First-principles data

Calculations on anyuiite (AuPb2) with PET-OMAD-S (machine-learned potential) yield a cell volume per atom of 25.3 Å³/atom. As measured, it has a volume of 25.13 Å³/atom (diffraction).

Calculations on AgAl in R-3m with optB88-vdW yield a cell volume per atom of 17.3 Å³/atom.

With PW91, we obtain for zinc-blende GaP in F-43m a cell volume per atom of 21.2 Å³/atom. Measurements on it find a volume of 20.24 Å³/atom (diffraction).

Calculations on HfCoNiSi2 in I-4m2 with PET-OMat-S (machine-learned potential) yield a cell volume per atom of 13.4 Å³/atom.

With SevenNet-l3i5 (machine-learned potential), we obtain for α-MnS in Fm-3m (remark: not the ground state) a cell volume per atom of 16.8 Å³/atom. When it is measured, the volume is 17.82 Å³/atom (diffraction).

Calculations on NiPd in R-3m with EAM (force field) yield a cell volume per atom of 13.2 Å³/atom.

With MACE-MPA-0 (machine-learned potential), we obtain for Co3Au in Pm-3m a cell volume per atom of 12.7 Å³/atom.

Calculations on VSbO5 in Pm with PET-MAD-S 1.6 (machine-learned potential) yield a cell volume per atom of 12.6 Å³/atom.

Calculations on Nb3Au in Pm-3n with rev-vdW-DF2 yield a cell volume per atom of 17.8 Å³/atom. Measurements on it find a volume of 17.56 Å³/atom (diffraction).

With PBEsol, we obtain for Mo3WSi8 in Immm a cell volume per atom of 13.3 Å³/atom.

With SevenNet-l3i5 (machine-learned potential), we obtain for ScNbC2 in R-3m a cell volume per atom of 11.9 Å³/atom.

Calculations on TaW in Cmmm with PBEsol yield a cell volume per atom of 16.5 Å³/atom.

With PBEsol, we obtain for Ag6InSn in P4/mmm a cell volume per atom of 18.0 Å³/atom.

Calculations on Rb2KAsClF5 in I4mm with r2SCAN yield a cell volume per atom of 25.7 Å³/atom.

Calculations on tetragonal SiS2 in I-42d with PBE yield a cell volume per atom of 23.2 Å³/atom. When it is measured, the volume is 21.34 Å³/atom (diffraction).

Calculations on SrCaPBr in P4/mmm with PBEsol yield a cell volume per atom of 27.4 Å³/atom.

With MACE-MPA-0 (machine-learned potential), we obtain for MgO a cell volume per atom of 9.6 Å³/atom. Measurements on it find a volume of 9.44 Å³/atom (diffraction).

Calculations on In2TaSbO8 in Cm with PBE yield a cell volume per atom of 13.5 Å³/atom.

Calculations on SnGeSi14 in Amm2 with PBEsol yield a cell volume per atom of 21.0 Å³/atom.

With MACE-MPA-0 (machine-learned potential), we obtain for MnFeCo2 in Imm2 a cell volume per atom of 11.6 Å³/atom.

With PET-OMat-S (machine-learned potential), we obtain for CoNiB2 in P2_1/m a cell volume per atom of 7.9 Å³/atom.

Calculations on Cu3Ir in Pm-3m with PET-OMat-S (machine-learned potential) yield a cell volume per atom of 12.6 Å³/atom.

With PET-OMAD-S (machine-learned potential), we obtain for V in Im-3m a cell volume per atom of 12.9 Å³/atom. Experiment gives it a volume of 13.85 Å³/atom (diffraction).

With PET-OMat-S (machine-learned potential), we obtain for Li4Na2HgPb in P4/mmm a cell volume per atom of 21.3 Å³/atom.